Simulation summary

compound, space group, system, experimental value, functional, remark, result
Ag2GeO3, "Cc, monoclinic", -, -, PBEsol, doubtful, total (electronic + ionic) dielectric constant 11.7
Sn, "Cmcm, orthorhombic", -, "Sn (I41/amd): volume = 27.06 Å³/atom (298 K, diffraction)", revTPSS, -, volume per atom 38.0 Å^3/atom
InGaAlAs3, "Pmm2, orthorhombic", -, -, PET-OMat-S (machine-learned potential), -, θD from the mean sound velocity 296.4 K
BeCdSe2, "Cm, monoclinic", at 1 GPa, -, r²SCAN, -, lowest optical-branch frequency at the BZ center (negative for an imaginary mode) 38.32 cm⁻¹; ε∞ (isotropic average) 6.159; mean long-wavelength refractive index 2.482
YRh2Ga3, "P6/mmm, hexagonal", -, -, AM05, -, volume per atom 16.6 Å^3/atom
ScBiO3, "C2/m, monoclinic", -, -, HSE06, -, calculated minimum direct band gap 4.127 eV
GaAl2N3, "P-3m1, trigonal", at 4 GPa, "GaAl2N3 (alloy, P63mc): band gap = 4.87 eV (film, optical transmittance and reflectance)", MS-PBEl, -, calculated minimum direct band gap 4.483 eV
InGaSSe, "C2/m, monoclinic", -, -, rVV10, without LO-TO splitting, ω_max(Γ) 286 cm⁻¹
CrB2, "R-3m, rhombohedral", on the lattice of MoB2, "unstrained CrB2 (P6/mmm): band gap = 0 eV (a metal, no gap)", r2SCAN-L, -, calculated band gap 0.00 eV
Zr3RhPd2Al3, "P-62m, hexagonal", -, -, r²SCAN, -, mass per unit volume 7.053 g/cm³; mean NN distance 2.673 Å; lattice parameter a 7.170 Å; cell length c 3.545 Å; average Rh-site bond length (9 nearest neighbors) 2.653 Å
ZnAg, "R-3m, rhombohedral", on the lattice of AuAg, -, r²SCAN, -, "bulk resistivity × MFP, basal plane 8.854 10⁻¹⁶ Ω m²; ρλ figure of merit for c-axis transport 9.030 10⁻¹⁶ Ω m²"
Zr2Fe2Ga, "C2/m, monoclinic", -, -, PBEsol, -, D(E) averaged from about 0.4 eV below to about 0.4 eV above EF 0.922 states/eV per atom; frequency of the highest optical mode at Γ in the computed cell 315.7 cm⁻¹
ReRh2, "Immm, orthorhombic", -, -, PBEsol, -, lowest optical-branch frequency at the BZ center (negative for an imaginary mode) 140.4 cm⁻¹
Cu2CdSnSeTe3, "Cm, monoclinic", -1.5% uniaxial strain along [010], -, LDA, -, volume per atom 27.4 Å^3/atom
Pt5Mg, "P4/mmm, tetragonal", on the lattice of Pt5Ag, -, HSE12, without LO-TO splitting, ω_max(Γ) 289 cm⁻¹
TaPtIn, "F-43m, cubic", -, -, LDA, -, electron effective mass 0.20 m0
La2O2BrI, "P4mm, tetragonal", -, -, HSE06+D3(BJ), -, calculated band gap 4.59 eV
Nb3MoSi2Ge2, "Pmm2, orthorhombic", -, -, r²SCAN, doubtful: it relaxed to a cell whose proportions differ from the given one's by over 8%, volume per atom 16.3 Å^3/atom
K2NaH2F, Cmcm, -, -, HSE06, -, calculated band gap 4.67 eV
MgCN2, "I-4m2, tetragonal", -, -, r²SCAN, -, mass per unit volume 1.919 g/cm³; mean NN distance 1.432 Å; lattice parameter a 3.435 Å; cell length c 9.436 Å; average Mg-site bond length (4 nearest neighbors) 2.059 Å
WTe2, "R3m, rhombohedral", +3% biaxial strain in the (0001) plane, -, TASK, -, calculated minimum direct band gap 0.923 eV
ordered Ba0.5Sr0.5O2, "Cmmm, orthorhombic", +0.5% biaxial strain in the (100) plane, -, r2SCAN+D4, -, ΔE vs. the undeformed cell 0.409 meV/atom; mean biaxial stress (tension positive) 0.841 GPa
SrNiTeO6, "P312, trigonal", -, -, HISS+SOC, -, volume per atom 12.9 Å^3/atom
Mg2La2Ag2Si3Ge, "C2, monoclinic", -, -, PBEsol, without LO-TO splitting, ω_max(Γ) 414 cm⁻¹